Computed values

crystal & space group & system & method & remark & highest optical phonon frequency at Γ [cm⁻¹] & lab value \\
\hline
D022 VNi3 & I4/mmm & +1.5% biaxial strain in the (001) plane, other dimensions held & r2SCAN meta-GGA & without LO-TO splitting & 259 & - \\
Ru4PtNi & #65 & with the lattice vectors of Fe4PtNi & DFT (PBEsol) & without LO-TO splitting & 314 & - \\
BiAlSb2S6 & #160 & - & HSE06+D3(BJ) & without LO-TO splitting & 378 & - \\
ScSbSe & #129 & under uniaxial strain of +1.5% in the [001] direction & MACE-MPA-0 (machine-learned potential) & without LO-TO splitting & 194 & - \\
CuMgBi & C2/m & - & DFT (PBEsol) & without LO-TO splitting & 248 & - \\
V2CSb & P63/mmc & - & PET-OMat-S (machine-learned potential) & without LO-TO splitting & 622 & - \\
TaNi & #129 & - & r2SCAN meta-GGA & without LO-TO splitting & 226 & - \\
AlBP2 & #160 & at 8 gigapascals & DFT (PBEsol) & without LO-TO splitting & 741 & - \\
Al2BiPTe4 & #10 & - & DFT-LDA & without LO-TO splitting & 246 & - \\
barium triselenide (BaSe3) & #63 & - & r2SCAN meta-GGA & without LO-TO splitting & 275 & - \\
SrPdO3 & C2/m & -1% biaxial strain in the (010) plane & DFT (PBEsol) & without LO-TO splitting & 617 & - \\
strontium stannate (SrSnO3) & #63 & - & r2SCAN meta-GGA & without LO-TO splitting & 680 & - \\
Ca2Au & #64 & under uniaxial strain of -1% in the [100] direction & HISS & without LO-TO splitting & 175 & - \\
ordered Cd0.75Zn0.25Te & #38 & under uniaxial strain of +3% in the [100] direction & HSE06 hybrid DFT & without LO-TO splitting & 161 & - \\
Ca2ZnO3 & #164 & - & DFT-LDA & without LO-TO splitting & 535 & - \\
lithium stannate (Li2SnO3) & #65 & under uniaxial strain of +2.4% in the [100] direction & PET-OMat-S (machine-learned potential) & without LO-TO splitting & 599 & - \\
HfPtNiZn & F-43m & - & HSE06 hybrid DFT & without LO-TO splitting & 165 & - \\
NbB4 & #194 & - & r2SCAN meta-GGA & without LO-TO splitting & 931 & - \\
Rb2AgNbO4 & I-42m & on the lattice of Rb2KNbO4 & DFT (PBEsol) & without LO-TO splitting & 768 & - \\
InVO4 & Cmcm & - & r2SCAN meta-GGA & without LO-TO splitting & 943 & highest zone-centre phonon = 918 cm⁻¹ (Raman) \\
ordered Mg0.5Zn0.5Se0.75Te0.25 & #8 & - & PET-OMAD-S (machine-learned potential) & without LO-TO splitting & 275 & - \\
CsRbS & F-43m & - & r2SCAN meta-GGA & without LO-TO splitting & 139 & - \\
VBiO5 & #15 & - & HISS & without LO-TO splitting & 991 & - \\
tetragonal zircon BVO & - & - & PET-OMAD-S (machine-learned potential) & without LO-TO splitting & 850 & highest zone-centre phonon = 858 cm⁻¹ (Raman) \\